Simulation summary

Formula; Symmetry; System; Functional; Volume [Å³ per atom]; measured
tetragonal silicon disulfide; -; (001) biaxial strain, ε = -3%; r²SCAN; 22; unstrained SiS2 (I-42d): volume = 21.34 Å³/atom (diffraction)
wurtzite GaN; P63mc; -; CHGNet 0.3.0+D3(BJ) (machine-learned potential); 11; volume = 11.52 Å³/atom (diffraction)
wurtzite ZnO; P63mc; at 2 GPa; PET-MAD-S 1.6 (machine-learned potential); 12; ZnO (P63mc) at ambient pressure: volume = 11.90 Å³/atom (293 K, diffraction)
cubic rhodium; Fm-3m, no. 225; -; GGA-PBE; 14; volume = 13.75 Å³/atom (diffraction)
hexagonal Nb2CN; P-6m2, no. 187; -; GGA-PBEsol; 11; -
Ir3Pd; Pm-3m; -; GGA-PBEsol; 14; -
perovskite potassium magnesium hydride; -; uniaxial [111] strain of -0.75%; GGA-PBEsol; 12; unstrained KMgH3 (Pm-3m): volume = 13.04 Å³/atom (diffraction)
delafossite silver indium oxide; -; under 16 GPa; PET-OMat-S+D3(BJ) (machine-learned potential); 13; AgInO2 (R-3m) at ambient pressure: volume = 14.63 Å³/atom (diffraction)
NiAs-type PtSb; P63/mmc, no. 194; -; LAK; 22; volume = 20.20 Å³/atom (diffraction)
tetragonal magnesium fluoride; -; under 6 GPa; LDA; 10; MgF2 (P42/mnm) at ambient pressure: volume = 10.87 Å³/atom (diffraction)
rock salt lead selenide; Fm-3m, no. 225; under 6 GPa; GGA-PBE; 27; PbSe (Fm-3m) at ambient pressure: volume = 28.45 Å³/atom (120 K, diffraction)
GaBAs2; R3m; -1.5% biaxial strain in the (0001) plane; LAK; 18; -